Calculated properties

SrB2O3F2 (No. 19) by r2SCAN -> volume 9.9 Å³ per atom
Mn2Ba3O5 (No. 12) by r2SCAN+U -> volume 17.3 Å³ per atom
Ti3AgS6 (No. 163) by r2SCAN -> volume 19.6 Å³ per atom
Cd2CaSb2 (No. 164) by r2SCAN+rVV10 -> volume 28.4 Å³ per atom [observed: volume = 28.44 Å³/atom (diffraction)]
In2FeO5H (No. 15) by r2SCAN+rVV10 -> volume 10.8 Å³ per atom
HeCs2SiF6 (I4/mmm) by r2SCAN0 -> volume 20.7 Å³ per atom
rock-salt SnSe by HSE06 -> volume 27.1 Å³ per atom [observed: volume = 27.27 Å³/atom (diffraction)]
InAg2Ho (No. 225) by r2SCAN -> volume 20.7 Å³ per atom [observed: volume = 20.47 Å³/atom (diffraction)]
SnGaAgSe4 (No. 82) by r2SCAN+rVV10 -> volume 26.5 Å³ per atom
Ni2Ce3B2N3 (No. 139) by r2SCAN -> volume 12.9 Å³ per atom [observed: volume = 13.01 Å³/atom (diffraction)]
OsTi2Si (No. 216) by PBE -> volume 14.5 Å³ per atom
RuTiO4 (No. 113) by r2SCAN+U -> volume 10.6 Å³ per atom
AgTi5Sb3 (No. 193) by PBEsol -> volume 17.7 Å³ per atom
Fe3Hf2Ge (No. 194) by r2SCAN -> volume 14.6 Å³ per atom
Os2Hf (No. 227) by PBE -> volume 16.8 Å³ per atom
BaZrB2O6 (No. 148) by HSE06 -> volume 13.2 Å³ per atom [observed: BaZrB2O6 (R3c): volume = 13.07 Å³/atom (diffraction)]
Fe4Br2Cl13 (No. 2) by r2SCAN+rVV10 -> volume 24.8 Å³ per atom
SnLiCsF6 (No. 216) by r2SCAN+rVV10 -> volume 16.3 Å³ per atom
CrAlZnO4 (No. 74) by r2SCAN+U -> volume 9.9 Å³ per atom
FeTbH3 (No. 221) by PBE -> volume 8.9 Å³ per atom
CeCr2B6 (Immm) by PBE -> volume 9.3 Å³ per atom [observed: volume = 9.40 Å³/atom (diffraction)]
Ac2NiHfO6 (P21/c) by r2SCAN -> volume 13.6 Å³ per atom
Pt5K3Ge (No. 74) by r2SCAN -> volume 19.4 Å³ per atom
TaAu2 (Immm) by r2SCAN -> volume 17.1 Å³ per atom